DFT results

C9H3Cl2NO2S (C2/c) by PET-OMAD-S+D3(BJ) (machine-learned potential) → volume 12.5 A^3/atom; vs lab value: volume 13.11 Å³/atom (120 K, diffraction)